Calculated properties

Task: estimate the PET-OMAD-S (machine-learned potential) result for the (11-20) surface of IrCuAl4 (space group R-3m) (4.1 Å film).
Answer: surface energy per unit area 1.5 J m⁻²

Task: estimate the DFT-PBE result for L12 MnPt3(111) surface (11.3 Å thick film).
Answer: surface energy per unit area 1.6 J m⁻²

Task: estimate the DFT-PBEsol result for substitutional S on the N site (S_N) (next to 6 Sc) in ordered Sc0.75Al0.25N (space group R-3m) (S doping level: 6.25%).
Answer: a 3.124 Å, c-axis lattice parameter 30.56 Å, mean dopant-site bond length (CN = 6) 2.369 Å and volumetric strain based on volume per atom 3.098 %

Q: What does DFT (LDA) give for an atomically thin sheet of titanium tin selenide (Ti3SnSe8) (space group P-3m1) (number of layers: 1)?
A: The electron work function is 5.5 eV.

Task: estimate the PET-OMat-S (machine-learned potential) result for the (110) surface of Sc3Y2N5 (space group I4/mmm) (4.7 Å film).
Answer: surface energy per unit area 0.9 J m⁻²

Q: What does DFT-PBEsol give for a neutral vacancy on the O sublattice (V_O) (site 3 of 4) in ordered Sn0.5Si0.5O2 (space group Pc) (vs. pure elements, 24 atoms/cell)?
A: The ΔEf is 3.4 eV.

Task: estimate the DFT-PBEsol result for a neutral Mg vacancy (site 2 of 6) in Mg6S3SeTe2 (space group Pmm2) (24-atom cell) (remark: doubtful: the moment doesn't fit the electron count, so bands are partly filled on this k-mesh).
Answer: net spin magnetisation per cell 0.827 μ_B and largest local magnetic moment (spin contribution) 0.157 μ_B

Task: estimate the RPBE result for bcc Fe (space group Im-3m).
Answer: magnetization M 2.2 μB/atom
Experimentally, it has a saturation moment per atom of 2.22 μB (magnetization).

Q: What does DFT-r2SCAN give for tantalum tungsten platinum silicide (Ta2WPtSi4) (space group Pm)?
A: The density of electronic states g(E) within roughly 0.4 eV on either side of the Fermi level is 0.508 states/eV per atom.

Q: What does DFT (LDA) give for W4PS5Se2 (space group P3m1) (near configuration) (remark: doubtful: it includes the strain energy of another functional's geometry)?
A: The binding energy Eb of the defect pair (negative for attraction) is 0.166 eV.

Task: estimate the DFT-PBEsol result for Be2Pb2As3P (space group R3m).
Answer: formation enthalpy 0.1 eV per atom

Q: What does DFT-r2SCAN give for Mg6Al2ScGaO12 (space group Pm) (remark: doubtful: it includes the strain energy of another functional's geometry)?
A: The alloy formation enthalpy from the R3m parent compounds Mg3AlGaO6 and Mg3AlScO6 is -3.850 meV per atom.

Q: What does DFT-r2SCAN give for the (11-20) surface of SnGe3 (space group P3m1) (10.4 Å film, hydrogen-capped)?
A: The CBM depth below vacuum is 3.5 eV.

Q: What does DFT-PBE give for the (11-20) surface of CuPt-ordered Ga2PAs (space group R3m) (5.9 Å film)?
A: The CBM depth below vacuum is 4.9 eV.

Task: estimate the DFT-PBEsol result for sodium lithium zinc telluride (NaLiZn3Te4) (space group P-43m).
Answer: highest phonon frequency at q = 0 for the cell used in the calculation 376.0 cm⁻¹ and alloy formation enthalpy from the P-43m parent compounds Na2Zn3Te4 and Li2Zn3Te4 5.219 meV per atom

Task: estimate the WC result for the Li-Ag compound LiAg3 (space group Fmmm).
Answer: computed band gap 0.0 eV

Task: estimate the DFT-PBE result for a (110) slab of Lu-Au-Sn compound LuAuSn (space group F-43m) (9.4 Å thick film).
Answer: surface energy per unit area 1.2 J m⁻²

Task: estimate the DFT-PBE result for Mn3ZnCo2Ga2N2 (space group Fmmm) (remark: doubtful).
Answer: magnetization M 0.5 μB/atom

Q: What does PET-OMat-S (machine-learned potential) give for ordered CsBr0.5Cl0.5 (space group P4/mmm)?
A: The alloy formation enthalpy from the Pm-3m parent compounds CsCl and CsBr is 6.793 meV per atom.

Task: estimate the PBE+D3(BJ) result for SbI3Cl3F5 (space group P1).
Answer: me* 2.15 mₑ

Task: estimate the revPBE result for cuprite-type Ag2O(111) surface (8.2 Å thick film).
Answer: surface energy per unit area 0.5 J m⁻²

Q: What does MACE-MPA-0+D3(BJ) (machine-learned potential) give for an atomically thin sheet of alpha-V2O5 (number of layers: 1)?
A: The cleaving energy is 0.4 J m⁻².

Task: estimate the rev-vdW-DF2 result for α-Ga2O3(0001) surface (space group R-3c) (13.5 Å thick film) (remark: doubtful: it includes the strain energy of another functional's geometry).
Answer: surface energy per unit area 1.3 J m⁻²

Q: What does PET-OMat-S (machine-learned potential) give for a neutral Fe vacancy in FeCo2NiB2 (space group Cm) (36-atom cell, from the pure elements)?
A: The ΔEf is 1.7 eV.

Q: What does DFT-PBE give for a sheet of Sb2TaNbS8?
A: The electron work function is 5.6 eV.

Q: What does EAM (force field) give for the Ti-W compound TiW3 (space group Cmmm)?
A: The mean atomic volume is 16 Å³/atom.

Task: estimate the revTPSS result for W2MoSiGe5(001) surface (space group C2) (13.5 Å thick film).
Answer: electron work function 4.4 eV

Q: What does DFT-HSE06 give for cubic ZnS(110) surface (15.2 Å thick film)?
A: The valence band maximum below the vacuum level is 6.8 eV.
In experiments on it, the ionisation energy is 7.5 eV ((110) face, photoemission).

Task: estimate the r2SCAN+D4 result for neutral H at an interstitial site (H_i) in ordered BaI0.25Cl1.75 (space group Pm) (periodic cell with 24 atoms).
Answer: net spin magnetisation per cell 1 μ_B

Q: What does SCAN give for cubic spinel CdCr2O4?
A: The computed maximum bandgap in the neighbourhood of the Fermi energy is 2.263 eV and the computed E_LUMO − E_HOMO is 2.263 eV.

Task: estimate the DFT-r2SCAN result for a neutral Al-on-In antisite defect (Al_In) in indium scandium aluminum nitride (InScAlN3) (space group P3m1) (vs. pure elements, 24 atoms/cell).
Answer: ΔEf -2.5 eV

Q: What does DFT-PBE give for the (010) surface of Pd2Al (space group Pnma) (8.2 Å film)?
A: The mean nearest-neighbour distance is 2.521 Å, the vertical distance between the film's topmost and bottommost nuclei is 6.132 Å and the minimum distance between any two atoms is 2.485 Å.